{"compound": "Mg4Sn2SiGeN8", "space_group": "No. 1", "method": "RPBE", "remark": "doubtful", "direction-averaged hole mass m_h (harmonic mean) [m₀]": 0.655}
{"compound": "CaZnGeSb2", "space_group": "No. 187", "method": "rev-vdW-DF2", "density of states within about 0.2 eV of the Fermi energy [states/eV per atom]": 0.331}
{"compound": "Hg2SeTe", "space_group": "Amm2", "method": "MS2", "density of states within about 0.2 eV of the Fermi energy [states/eV per atom]": 0.317, "average Fermi velocity [10⁵ m/s]": 7.117}
{"compound": "PtNiSi2", "space_group": "No. 26", "system": "+3.6% [010] uniaxial strain", "method": "r2SCAN", "volume per atom [Å³/atom]": 13.6}
{"compound": "Mg2Cu", "space_group": "P6222", "method": "PBEsol", "density of states within about 0.4 eV of the Fermi energy [states/eV per atom]": 0.330}
{"compound": "Sn2CGe", "space_group": "No. 156", "method": "vdW-DF", "density of states within about 0.4 eV of the Fermi energy [states/eV per atom]": 0.284}
{"compound": "Cu2InScO4", "space_group": "No. 10", "method": "PBEsol", "average electron effective mass [m₀]": 0.65}
{"compound": "NiAg2Al3", "space_group": "No. 123", "system": "+1.5% biaxial strain in (001), no Poisson relaxation", "method": "PBE", "average nearest-neighbour interatomic distance [Å]": 2.687, "smallest first-neighbour distance of aluminum [Å]": 2.530, "largest Al–ligand distance in the first coordination shell [Å]": 2.998}
{"compound": "Co2SiO4", "space_group": "Fd-3m", "system": "at 12 GPa", "method": "PBE", "volume per atom [Å³/atom]": 9.2, "expt.": "Co2SiO4 (Pnma) at ambient pressure: volume = 10.51 Å³/atom (2 K, diffraction)"}
{"compound": "ZnCdTe2", "space_group": "P-4m2", "system": "+1.2% biaxial strain in the (001) plane", "method": "PET-OMat-S (machine-learned potential)", "lowest ω_opt(Γ) (< 0 if imaginary) [cm⁻¹]": 43.71}
{"compound": "ZrTiPd2Si4", "space_group": "Pm", "method": "PET-OMAD-S (machine-learned potential)", "lowest ω_opt(Γ) (< 0 if imaginary) [cm⁻¹]": 77.93}
{"compound": "yttrium scandate (YScO3)", "space_group": "No. 156", "system": "pressurized to 4.5 GPa", "method": "r2SCAN", "unit cell dimension a [Å]": 3.509, "c-axis length [Å]": 5.634, "volumetric mass density [g/cm3]": 5.026, "average nearest-neighbour interatomic distance [Å]": 2.154, "average Y-site bond length (8 nearest neighbors) [Å]": 2.421, "expt.": "YScO3 (perovskite, Pnma) at ambient pressure: density = 4.931 g/cm³ (from unit-cell volume)"}
{"compound": "Al2AsSb", "space_group": "No. 160", "method": "PBE", "elastic stiffness coefficient c13 [GPa]": 28.00, "elastic stiffness coefficient c33 [GPa]": 114.3, "elastic stiffness coefficient c44 [GPa]": 29.39}
{"compound": "TiSiSe4", "space_group": "No. 3", "method": "PBE", "average Se-site bond length (2 nearest neighbors) [Å]": 2.347}
{"compound": "WMoSe4", "space_group": "No. 11", "method": "LDA", "volume per atom [Å³/atom]": 20.1}
{"compound": "AgAu2N", "space_group": "No. 123", "method": "PBE", "lowest ω_opt(Γ) (< 0 if imaginary) [cm⁻¹]": -33.31}
{"compound": "MoSSe", "space_group": "No. 156", "system": "(0001) biaxial strain, ε = +1.5%", "method": "PET-OMAD-S+D3(BJ) (machine-learned potential)", "E_strain [meV per atom]": 6.341, "avg. in-plane stress (+ = tension) [GPa]": 3.784}
{"compound": "dhcp aluminum", "system": "(0001) biaxial strain, ε = +3%", "method": "CHGNet 0.3.0 (machine-learned potential)", "lowest ω_opt(Γ) (< 0 if imaginary) [cm⁻¹]": 47.68}
{"compound": "LaScTa2O8", "space_group": "No. 8", "system": "+1% [100] uniaxial strain", "method": "BLYP", "average electron effective mass [m₀]": 1.53}
{"compound": "PbZrO3", "space_group": "P4mm", "system": "+1.5% biaxial strain in the (001) plane, other dimensions held", "method": "MACE-MPA-0 (machine-learned potential)", "E_strain [meV per atom]": 6.163, "avg. in-plane stress (+ = tension) [GPa]": 4.181}
{"compound": "WVSeTe3", "space_group": "No. 156", "method": "rev-vdW-DF2", "E_form [eV per atom]": -0.28}
{"compound": "BaHg", "space_group": "No. 221", "system": "+2% biaxial strain in (001), no Poisson relaxation", "method": "optB86b-vdW", "remark": "doubtful", "E_strain [meV per atom]": 5.180}
{"compound": "MgMn2SbBi", "space_group": "No. 156", "method": "RPBE", "remark": "doubtful: it includes the strain energy of another functional's geometry", "E_form [eV per atom]": 0.38}
{"compound": "Ba4HfZrTi2O12", "space_group": "No. 38", "system": "+2% biaxial strain in (100), no Poisson relaxation", "method": "r2SCAN", "remark": "doubtful", "direction-averaged hole mass m_h (harmonic mean) [m₀]": 1.421}